The (11-20) surface of Ga2AlBAs4 (R3m) (7.7 Å film) was studied in sX-LDA, where its theoretical minimum direct energy gap equals 1.595 eV.
The (110) surface of SiGe (Fmmm) (12.7 Å film with H-terminated surfaces) was studied in HSEsol, where its theoretical minimum direct energy gap equals 1.537 eV.
The (11-20) surface of Pb3CdS2Se2 (R-3m) (8.3 Å thick film) was studied in HSE06, where its theoretical minimum direct energy gap equals 2.129 eV.
Hf4SnS10 (C2/m) was studied in MS1, where its theoretical minimum direct energy gap equals 1.566 eV.
The (001) surface of Rh2MoO6 (P42/mnm) (18.0 Å film) was studied in HISS (remark: doubtful), where its theoretical minimum direct energy gap equals 1.148 eV.
The (110) surface of GaAlNP (Pmc21) (6.1 Å thick film) was studied in HSE06, where its theoretical minimum direct energy gap equals 3.438 eV.
Within HISS+SOC, CdZn4S2Te3 (R3m) is found to have a theoretical minimum direct energy gap of 1.361 eV and a hole conductivity effective mass (directional harmonic mean) of 0.262 mₑ.
Within HSE06, the (110) surface of Ti2FePtSb2 (I-42d) (6.4 Å thick film) is found to have a theoretical minimum direct energy gap of 0.711 eV.
Within HSE06, CdZnS2 (P-4m2) is found to have a theoretical minimum direct energy gap of 2.501 eV.
The (010) surface of CuSnSbSe3 (P21/m) (6.0 Å thick film) was studied in r2SCAN, where its theoretical minimum direct energy gap equals 0.995 eV.
The (11-20) surface of SnHgS2 (P-3m1) (5.4 Å thick film) was studied in HSE06, where its theoretical minimum direct energy gap equals 1.526 eV.
The (11-20) surface of Ba2AuO2I (R-3m) (6.5 Å thick film) was studied in HSE06, where its theoretical minimum direct energy gap equals 2.938 eV.
Within HISS, the (100) surface of In2Al3N5 (C2) (3.6 Å film) is found to have a theoretical minimum direct energy gap of 1.143 eV.
Zr2TiO6 (P42/mnm) was studied in HISS+SOC, where its theoretical minimum direct energy gap equals 5.096 eV.
Within r2SCAN+rVV10, the (100) surface of KNaLaNbO5 (P4/nmm) (5.8 Å thick film) is found to have a theoretical minimum direct energy gap of 3.412 eV.
Within TM, the (100) surface of TlSe-type InGaTe2 (I4/mcm) (4.1 Å thick film) is found to have a theoretical minimum direct energy gap of 0.658 eV.
Measurements on bulk AgInS2 (Pna21) find a band gap of 1.98 eV (300 K, polarized electroreflectance). The (100) surface of AgInS2 (Pna21) (10.5 Å film) was studied in vdW-DF2, where its theoretical minimum direct energy gap equals 0.829 eV.
Within HSE06, YSeF (P63/mmc) is found to have a theoretical minimum direct energy gap of 2.676 eV.
The (11-20) surface of Sr3SSe2 (P-3m1) (6.5 Å thick film) was studied in r2SCAN, where its theoretical minimum direct energy gap equals 1.644 eV.
Within HISS, the (100) surface of Ga3Al2P3Sb2 (Imm2) (4.0 Å thick film) is found to have a theoretical minimum direct energy gap of 2.491 eV.
The (010) surface of Rb2CdZn2S4 (C2/m) (7.7 Å thick film) was studied in r2SCAN+D4, where its theoretical minimum direct energy gap equals 2.059 eV.
A two-dimensional structure of NbSe2Cl2 (P-1) (thickness 1 layer) was studied in r2SCAN+D3(BJ)-ATM, where its theoretical minimum direct energy gap equals 1.390 eV.
Within BLYP, Cd2SeTe (Pmc21) is found to have a theoretical minimum direct energy gap of 0.468 eV.
Within HSE06, the (010) surface of Pt5NiGe4 (Amm2) (3.5 Å thick film) is found to have a theoretical minimum direct energy gap of 0.352 eV.
Within SCAN+rVV10, the (101) surface of Ag2TeI4 (I4/m) (11.0 Å film) is found to have a theoretical minimum direct energy gap of 1.807 eV.
Within HSE06, the (110) surface of beta-Sr2GeN2 (4.8 Å thick film) is found to have a theoretical minimum direct energy gap of 1.735 eV.
Within HISS+SOC, the (100) surface of BeTl2SiTe4 (I-42m) (12.5 Å film) is found to have a theoretical minimum direct energy gap of 0.902 eV.
Within HSE06, the (11-20) surface of InAl3N2As2 (P3m1) (3.6 Å thick film) is found to have a theoretical minimum direct energy gap of 2.838 eV.
Within HSE06, the (001) surface of LaTaO4 (I41/a) (5.7 Å thick film) is found to have a theoretical minimum direct energy gap of 5.994 eV.
SrZn2As2 (I4/mmm) was studied in MS-PBEl, where its theoretical minimum direct energy gap equals 0.616 eV.
The (110) surface of RbKS (Pnma) (10.6 Å thick film) was studied in MGGAC, where its theoretical minimum direct energy gap equals 2.562 eV.
In4AlP2Sb3 (C2) was studied in HSE12s+SOC, where its theoretical minimum direct energy gap equals 0.833 eV.